DFT (LDA) predicts that CuTa2P3F3 [Cm] has a total DOS at the Fermi energy of 0.341 states/eV per atom.

DFT-PBEsol gives FeGa [#221] (lattice parameters set to RuGa values) a net magnetic moment μ of 0.88 Bohr magnetons per atom.

DFT-PBEsol predicts that InGaSe2 [P4/mmm] (+4.5% biaxial strain in the (001) plane) (remark: doubtful) has a mean Fermi velocity ⟨vF⟩ of 7.731 10⁵ m/s and an energy relative to the unstrained structure of 22.94 meV atom⁻¹.

MACE-MPA-0 (machine-learned potential) gives ordered Al₀.₅Sc₀.₂₅In₀.₂₅N [#10] (remark: without LO-TO splitting) a highest phonon wavenumber at q = 0 (without LO–TO splitting) of 612 cm^-1.

SevenNet-l3i5 (machine-learned potential) predicts that Li₂NbVO₆ [#146] has a lowest optical-branch frequency at the BZ center (negative for an imaginary mode) of 164.4 cm^-1.

WC predicts that ordered W₀.₅Mo₀.₅S₁.₇₅Se₀.₂₅ [#6] (remark: doubtful: it includes the strain energy of another functional's geometry) has a ΔHf of -1.05 eV atom⁻¹.

DFT (r2SCAN) gives cubic KCdF₃ a volume of 16.9 Å³/atom. In the lab, KCdF3 (Pnma) shows a volume of 16.13 Å³/atom (diffraction).

DFT-PBE predicts that InN ((10-10) biaxial strain, ε∥ = -2.25%, ε⊥ = 0) has a lowest optical-branch frequency at the BZ center (negative for an imaginary mode) of 80.08 cm^-1.

DFT (r2SCAN) gives CuGaSiO₄ [#24] (at a pressure of 3 GPa) (remark: doubtful) a hole effective mass mh* harmonically averaged over directions of 7.989 m0.

DFT-PBEsol gives γ-Ca₂SiO₄ (+2% equibiaxial strain in (100)) a me* of 0.53 m0.

MACE-MPA-0 (machine-learned potential) gives WTiSi₂ [#26] (remark: doubtful: it relaxed to a cell whose proportions differ from the given one's by over 8%) a volume of 14.1 Å³/atom.

PET-OMat-S (machine-learned potential) gives LaHg₅ [#191] (remark: doubtful: it relaxed to a cell whose proportions differ from the given one's by over 8%) a lowest optical-branch frequency at the BZ center (negative for an imaginary mode) of -30.72 cm^-1.

MACE-MPA-0 (machine-learned potential) gives ordered Hf₀.₂₅Ti₀.₇₅O₂ [#8] (+3.6% equibiaxial strain in (001)) (remark: doubtful) an energy relative to the unstrained structure of 21.69 meV atom⁻¹ and an average in-plane normal stress (+ tensile, − compressive) of 6.883 GPa.

MACE-MPA-0 (machine-learned potential) predicts that K₂BiNbO₆ [#225] has a polycrystalline P-wave velocity of 6.545 km s⁻¹, a polycrystalline transverse sound velocity of 3.929 km s⁻¹ and a θD^el of 531.9 K.

DFT-PBE gives Cs2AgBiCl6 double perovskite [Fm-3m] (-1.2% biaxial strain in the (111) plane) a calculated minimum direct band gap of 2.752 eV.

PET-OMat-S (machine-learned potential) predicts that CsCl-type CuZr has a volume of 17.4 Å³/atom.

DFT-PBE predicts that a two-dimensional crystal of SnAsSe₃ (+4.8% in-plane uniaxial strain perpendicular to the shortest lattice vector) has a CBM depth below vacuum of 4.51 eV.

DFT-PBEsol gives zeta phase FeZn₁₃ (+4.5% shear, axes [100] and [010]) an average distance from each atom to its closest neighbor of 2.525 Å, a shortest Fe–neighbor distance in the first coordination shell of 2.502 Å and a maximum first-shell bond length around iron of 2.590 Å.

SCAN predicts that Sn₂C₃ [#160] has a density of electronic states g(E) within roughly 0.2 eV on either side of the Fermi level of 0.152 states/eV per atom.

DFT-PBE gives a two-dimensional crystal of TiSn₃S₄Se₄ (remark: doubtful) an ionization potential of 5.88 eV.

DFT-PBE predicts that CsSrI₃ [#221] has a volume of 54.1 Å³/atom.

DFT-PBE predicts that cubic PbZrO₃ has a lowest optical-branch frequency at the BZ center (negative for an imaginary mode) of -123.8 cm^-1.

DFT (LDA) gives TaVO5 [Pm] (at 6 GPa) a lattice parameter a of 3.671 Å, a b of 3.536 Å, a lattice constant c of 6.032 Å, a density of 6.625 g/cm³, an average distance from each atom to its closest neighbor of 1.813 Å and a shortest O–neighbor distance in the first coordination shell of 1.680 Å.

DFT-PBE predicts that CaCrCl₅ [#15] has a largest local magnetic moment (spin contribution) of 2.831 μ_B.

DFT-PBEsol gives ScAlO₃ [#155] a ΔHf of -3.32 eV atom⁻¹.

DFT-PBE predicts that Ca2ScVO6 [I4/m] (+1% biaxial strain in the (001) plane) has an out-of-plane strain normal to (001) of -0.638 %.

DFT (r2SCAN) predicts that NiRu [#25] has a density of electronic states g(E) within roughly 0.2 eV on either side of the Fermi level of 1.190 states/eV per atom.

PBE+D3(BJ) gives ZrSSe [#12] a lattice parameter a of 13.35 Å, a b of 3.689 Å, a lattice constant c of 6.376 Å, a density of 4.834 g/cm³, an average distance from each atom to its closest neighbor of 2.588 Å and a lattice parameter β (conventional cell) of 117.7 °.

SevenNet-0 (machine-learned potential) gives Ca2TeO5 [C2/c] a ΔHf of -2.18 eV atom⁻¹.

RPBE gives TaW [#65] (under uniaxial strain of -3% in the [100] direction) a density of electronic states g(E) within roughly 0.2 eV on either side of the Fermi level of 0.712 states/eV per atom, a mean Fermi velocity ⟨vF⟩ of 6.553 10⁵ m/s, an energy relative to the unstrained structure of 10.82 meV atom⁻¹ and a σ_uniaxial (tensile > 0) of -7.378 GPa.

DFT-PBEsol gives Mn₃BN₃ [#123] (lattice parameters set to Zn₃BN₃ values) a density of electronic states g(E) within roughly 0.2 eV on either side of the Fermi level of 0.499 states/eV per atom, a spin polarisation near the Fermi level of 35.86 % and a largest local magnetic moment (spin contribution) of 3.600 μ_B.

PBE+D3(BJ) predicts that CdSn₃Cu₂O₆ [#99] has a calculated energy gap of 0.00 eV.